DFT results

LaMnNP (P4/nmm), no spin by TM (remark: doubtful: it includes the strain energy of another functional's geometry) -> E − EFM (FM-initialized reference) 166.7 meV per Mn atom
MoAl3 (P63/mmc) by TM (remark: doubtful: it includes the strain energy of another functional's geometry) -> E_form -0.15 eV atom⁻¹
hcp tantalum (P63/mmc) by rMS-RPBEl -> mean atomic volume 18.3 Å³ per atom [measured: Ta (P-421m): volume 18.44 Å³/atom (295 K, diffraction)]
Rb6H4ClF (C2/m), lattice fixed to that of K6H4ClF by evGW0@r2SCAN -> computed direct gap Eg,dir 6.337 eV
Ga4SbAs3 (P63mc) by DFT-r2SCAN -> mean atomic volume 24.2 Å³ per atom
BaLa2FeO6 (R-3) by DFT-PBEsol -> largest single-site spin moment (m_max) 1.759 μB
Zr2PtS6 (P-3m1) by LDA (VWN) -> computed bandgap 0.47 eV
Ba3Mg2Cu2As4 (P-3m1) by SCAN (remark: doubtful: it includes the strain energy of another functional's geometry) -> E_form -0.96 eV atom⁻¹
KRuBi2O6 (R3), -3.6% (0001) biaxial strain by DFT-PBEsol -> mean atomic volume 14.6 Å³ per atom
chlorine (Fmmm) by r2SCAN+D3(BJ) -> mean atomic volume 28.9 Å³ per atom [measured: Cl (Cmce): volume 29.05 Å³/atom (diffraction)]
Al5N3PAs (R3m) by DFT-PBEsol -> DOS within ~0.2 eV of EF 0.172 states/eV per atom
SmIr3B (Pm-3m), +1.5% biaxial strain in the (001) plane by DFT-PBEsol -> mean atomic volume 15.2 Å³ per atom
1T-TaS2 (P-3m1) by rSCAN -> DOS within ~0.2 eV of EF 0.541 states/eV per atom, average Fermi velocity 4.946 10⁵ m/s
Ti5Cu3Al2 (P3m1) by PET-OMat-S (machine-learned potential) -> mean atomic volume 15.4 Å³ per atom
Al3P2As (C2/m), Immm order by DFT-r2SCAN -> computed bandgap 0.00 eV
La4PdAg3 (Pmm2) by DFT-HSE06 -> computed bandgap 0.00 eV
TiMo2Al2 (P4/mbm), -3.6% (110) biaxial strain by HSEsol -> mean atomic volume 14.2 Å³ per atom
fergusonite lutetium niobate (C2/c), lattice fixed to that of DyNbO4 by DFT-HSE06 -> computed bandgap 5.30 eV
LaSiNbO6 (P-31c) by DFT-r2SCAN -> E_form -3.18 eV atom⁻¹
Si7C (Pm), at 7.5 GPa by DFT-PBEsol -> mean atomic volume 16.2 Å³ per atom
Ni3AuSn2 (P6/mmm) by DFT-r2SCAN -> mean atomic volume 16.7 Å³ per atom
C6H14Cl4CoP2 (P21/c) by DFT (LDA) -> net spin moment 0.11 μB/atom
PbBeZnSe3 (P3m1) by DFT (LDA) (remark: doubtful: it includes the strain energy of another functional's geometry) -> E_form -0.46 eV atom⁻¹
V3In2 (R-3m), P = 2 GPa by DFT-r2SCAN -> mean atomic volume 16.1 Å³ per atom